Formula & Symmetry & Method & Result & expt. \\
\hline
monoclinic CdTcO$_{4}$Cl & C2/m & r2SCAN & effective mass of holes in the b direction 3.1 m_e; hole effective mass along a 7.4 m_e & - \\
tetragonal HfNi$_{3}$Pt$_{4}$ intermetallic & I4/mmm & r2SCAN & unscreened plasma frequency 3.28 eV; Fermi velocity v$_{F}$ (rms) 2.48 ×10⁵ m/s; electrical resistivity times electron MFP 14.0 ×10⁻¹⁶ Ω m²; minimum plasma energy ħω_p 2.71 eV; maximum plasma frequency 3.52 eV; ρλ along the most favorable axis 12.1 ×10⁻¹⁶ Ω m² & - \\
tetragonal SrTaRh$_{2}$ intermetallic & P4/mmm & r2SCAN & volume 19 Å3/atom & - \\
orthorhombic scandium arsenide Sc$_{3}$As$_{2}$ & Pnma & r2SCAN & optical absorption per unit volume of a small spherical particle in water between 400 and 700 nm 12 μm²/μm³; optical absorption per unit volume of a small spherical particle in water between 700 and 1350 nm 10 μm²/μm³ & - \\
Hf2Pd9Al & P4/mmm & r2SCAN & bare intraband plasma frequency ħω_p 3.07 eV; minimum Drude plasma frequency over polarization directions 2.86 eV; percentage of solar radiation absorbed by an opaque slab 45 %; daylight transmittance of a 10 nm film 11 %; hyperbolic window width 0.00 eV; mean imaginary dielectric constant ε₂ due to interband transitions at wavelengths of 800 to 2500 nm 17 & - \\
monoclinic Au$_{3}$In$_{2}$Bi$_{2}$ intermetallic & C2/m & r2SCAN+rVV10 & DOS at E$_{F}$ with SOC 0.35 per eV per atom & - \\
rhombohedral Hf$_{3}$Co$_{8}$Pd intermetallic & R3m & r2SCAN & average atomic basin volume of hafnium from Bader analysis 13.2 Å^3; average atomic basin volume of cobalt from Bader analysis 12.9 Å^3; average atomic basin volume of palladium from Bader analysis 17.4 Å^3 & - \\
hcp Ru & P6$_{3}$/mmc & r2SCAN & stiffness matrix element C$_{11}$ 610 GPa; stiffness matrix element C$_{12}$ 200 GPa; stiffness matrix element C$_{13}$ 188 GPa; stiffness matrix element C$_{33}$ 693 GPa; stiffness matrix element C$_{44}$ 198 GPa & C11 576.3 GPa, C12 188 GPa, C13 168 GPa (hexagonal, single crystal, 298 K), C33 624 GPa (hcp, 300 K), C44 180.6 GPa (hcp) \\